crystal  space group  system  functional  remark  enthalpy of formation [eV/atom]  experimental value
cubic perovskite rubidium calcium fluoride  -  -  MS2  -  -3.43  -
spinel ZnSc2S4  -  -  revPBE+D3  -  -1.69  -
1T-vanadium diselenide  -  -  PBE  -  -0.70  -
CoP2 (cobalt diphosphide)  P2_1/c  -  PBE  -  -0.57  -
AlB2-type chromium diboride  P6/mmm  -  HSE06  -  -0.27  formation enthalpy -31 kcal/mol (C32, hexagonal)
europium indium phosphide Eu3In2P4  Pnnm  -  BEEF-vdW  -  -0.86  -
K2Mn(SO4)2·2H2O  P-1  -  MS2  -  -1.51  K2Mn(SO4)2(H2O)2 (phase not stated): formation enthalpy -743.7 kcal/mol, or -1.697 eV/atom (298 K)
Heusler Rh2CuSn  -  -  r²SCANh  -  -0.46  -
jacobsite (manganese ferrite)  -  -  HSE06  -  -1.85  formation enthalpy -292.8 kcal/mol, or -1.814 eV/atom (spinel, 298 K, galvanic cell EMF)
Th2Se5  Pbcn  -  SCAN  -  -1.72  -
β-RuP4  P-1  -  PBE+D3  -  -0.53  -
cubic CoSe2  Pa-3  -  r²SCAN+rVV10  -  -0.36  formation enthalpy -92.5 kJ/mol (298.15 K, from cell measurements at 343 to 431 K, electrochemical cell)
rocksalt cesium hydride  -  -  r²SCAN+rVV10  -  -0.29  formation enthalpy -11.92 kcal/mol (NaCl type)
rutile ZnF2  P42/mnm  -  PBEsol  -  -2.29  formation enthalpy -764.4 kJ/mol (298 K, fluorine bomb calorimetry)
Br1 Fe1 O5 Te2  P2_1/c  -  MS2  -  -1.06  -
Th3P4-type La3Se4  -  -  LAK  -  -2.17  formation enthalpy -1340 kJ/mol, or -1.984 eV/atom (298 K)
K3B6O10Cl (KBOC)  R3m  -  PBE  -  -2.37  -
rocksalt lanthanum phosphide  -  -  rev-vdW-DF2  -  -1.62  formation enthalpy -72.2 kcal/mol (NaCl type)
orthorhombic calcium bromide  -  at the r2SCAN+rVV10 geometry  RPA  -  -2.32  formation enthalpy -161.3 kcal/mol
Co-Ga compound CoGa3  P4_2/mnm  -  RPBE  -  -0.23  formation enthalpy -117.6 kJ/mol (powder, 298 K, direct synthesis calorimetry)
alpha-lithium metaborate  -  -  LAK  -  -2.54  formation enthalpy -2.6375 eV/atom
LaSbS2Br2  P21/c  -  PBE+D3  -  -1.36  -
Mn5Si3-type Zr5Si3  P6_3/mcm  -  r²SCAN+rVV10  -  -0.88  formation enthalpy -613 kJ/mol
rock-salt PbSe  Fm-3m  -  HSE06  -  -0.62  formation enthalpy -102.9 kJ/mol (298 K)
hexagonal Sc3In  P6_3/mmc  -  r²SCAN+rVV10  -  -0.39  -
1:2 ordered perovskite barium magnesium tantalate  -  -  PBE0  -  -3.15  -
lithium barium gallium selenide LiBa4Ga5Se12  P-42_1c  -  HSE06  -  -1.40  -
SmCrO3  Pnma  -  PBE  -  -2.75  -
cubic lanthanum dihydride  -  -  RPBE  -  -0.56  formation enthalpy -208 kJ/mol (298 K)
Ag8 Ge1 S6  Pna2_1  -  vdW-DF3-opt2  it relaxed far from the starting structure  -0.15  formation enthalpy -287.9 kJ/mol (powder, 298 K, EMF with Ag4RbI5 solid electrolyte)
LiV3O8  P21/m  -  rev-vdW-DF2  -  -2.45  -
hexagonal yttrium orthoaluminate  -  -  vdW-DF3-opt2  -  -3.48  YAlO3 (perovskite, Pnma): formation enthalpy -1813.4 kJ/mol (298 K)